Calculated properties

In experiments on ZnGa2Se4 (I-4), the band gap is 2.2 eV (defect chalcopyrite, 298 K, approximate). defect chalcopyrite ZnGa2Se4 (I-4) was studied in PBEsol, where its computed minimum vertical band gap equals 1.429 eV.

Within PBEsol, monoclinic WGeTi (C2/m) is found to have a near-Fermi-level density of states (DOS, window half-width ≈ 0.2 eV) of 0.405 states/eV per atom.

L10 MnGa (at p = 3 GPa) was studied in PW91, where its magnetic moment per atom equals 1.22 μB/atom.

As measured, unstrained ZrO2 (phase not stated) has an electronic permittivity of 4.8 (refractive index squared) and a refractive index of 2.2 (mean index). Within PBE, ferroelectric orthorhombic ZrO₂ (uniaxially strained by +0.8% along [001]) is found to have a minimum optical phonon frequency ω_min at the Γ point (imaginary modes negative) of 115.4 cm-1, a direction-averaged optical dielectric constant of 5.456 and an orientationally averaged refractive index in the long-wavelength limit of 2.336.

Within PBE, rhombohedral cadmium zinc oxide (Cd₂Zn₃O₅) (R3m) is found to have an a of 3.390 Å, a unit-cell edge length c of 42.59 Å, a calculated density of 5.887 g/cm³ and a mean nearest-neighbor separation of 2.051 Å.

Within PET-OMat-S (machine-learned potential), rhombohedral In₄Ga₃P₆As (R3m) is found to have a C44 of 31.00 GPa, a Poisson's ratio (Hill) of 0.263, a hardness (Vickers, empirical estimate) of 5.239 GPa, a longitudinal acoustic velocity (polycrystalline average) of 4.896 km/s, a transverse wave speed c_T in a polycrystalline solid of 2.775 km/s and a Debye temperature Θ_D from the average sound velocity of 316.5 K.

Within MACE-MPA-0 (machine-learned potential), WNb5 (P2/m) (remark: without LO-TO splitting) is found to have a highest optical phonon frequency at Γ of 200 cm-1.

As measured, Ti (Im-3m) has a volume of 17.68 Å³/atom (298 K, diffraction). Ti (Im-3m) was studied in PBE, where its V/N equals 17.2 Å³/atom.

Within PBE0@PBE, Cd2SeTe (R3m) (+3% biaxial strain in the (0001) plane, other dimensions held) is found to have a computed E_gap of 1.50 eV.

As measured, TiO2 (phase not stated) has a static permittivity of 85 (at 10 GHz). Within PBE, trigonal titanium oxide (TiO₂) (P3₂21) is found to have a static dielectric constant ε_0 of 8.5.

Within optB88-vdW, Co2GaAl (P4/mmm) (+0.8% biaxial strain in the (100) plane) is found to have a V/N of 11.9 Å³/atom.

tetragonal Y₂CoIn₈ intermetallic (P4/mmm) was studied in PBE, where its magnetic moment per atom equals 0.00 μB/atom.

rhombohedral lithium platinum fluoride (LiPtF₆) (R3̄) was studied in rSCAN, where its V/N equals 11.6 Å³/atom.

Within LDA, Al (Fm-3m) (at 6 GPa) is found to have a near-Fermi-level density of states (DOS, window half-width ≈ 0.2 eV) of 0.367 states/eV per atom and an average Fermi velocity of 14.79 10⁵ m/s.

When unstrained SnSe2 (CdI2 type (C6), P-3m1) is measured, the smallest direct gap is 1.62 eV (direct transition, optical absorption). CdI2-type SnSe₂ (uniaxially strained by -3% along [11̄00]) was studied in revPBE+D3(BJ) (remark: doubtful: the gap is so narrow that the bands may be crossed or inverted), where its computed minimum vertical band gap equals 0.866 eV.

Within PBE, CdZnGa4O8 (F-43m) (-2.4% biaxial strain in the (110) plane) is found to have a computed minimum vertical band gap of 2.070 eV.

Within r2SCANh, GeSi2O6 (C222) (at 12 GPa) is found to have a computed E_gap of 6.11 eV.

orthorhombic InAlPAs (Pmm2) (at p = 0.5 GPa) was studied in PBEsol, where its computed minimum vertical band gap equals 0.854 eV.

cubic double perovskite Ba₂YNbO₆ was studied in PBEsol (remark: doubtful), where its electron effective mass equals 0.65 m0.

Within PBEsol, trigonal Ge₃Si (P3m1) (uniaxially strained by +3.6% along [112̄0]) is found to have an a of 3.965 Å, a unit-cell edge length c of 19.51 Å, a calculated density of 4.511 g/cm³, a mean nearest-neighbor separation of 2.427 Å, a minimum first-shell distance around Ge of 2.420 Å and a longest Ge bond length in the first coordination shell of 2.477 Å.

tetragonal ruthenium cobalt nickel silicide (RuCoNi₂Si₈) (P4mm) (+1% (001) biaxial strain) was studied in PBE, where its lattice strain Δd/d_0 of the (001) planes equals -1.222 %.

Within MACE-MPA-0 (machine-learned potential), orthorhombic hafnium zirconium titanium oxide (Hf₂ZrTiO₈) (C222) is found to have a ΔH_f of -3.53 eV atom⁻¹.

tetragonal Mn₄Co₄CN (P4/mmm) was studied in HSE06, where its maximum spin magnetic moment on a single atom equals 3.091 Bohr magnetons.

Within PBE, orthorhombic MnCoPd₂ intermetallic (Pmmm) (+2.4% (100) biaxial strain) is found to have an a of 2.727 Å, a b of 3.811 Å, a unit-cell edge length c of 5.597 Å, a calculated density of 9.328 g/cm³, a mean nearest-neighbor separation of 2.714 Å and a minimum first-shell distance around Mn of 2.727 Å.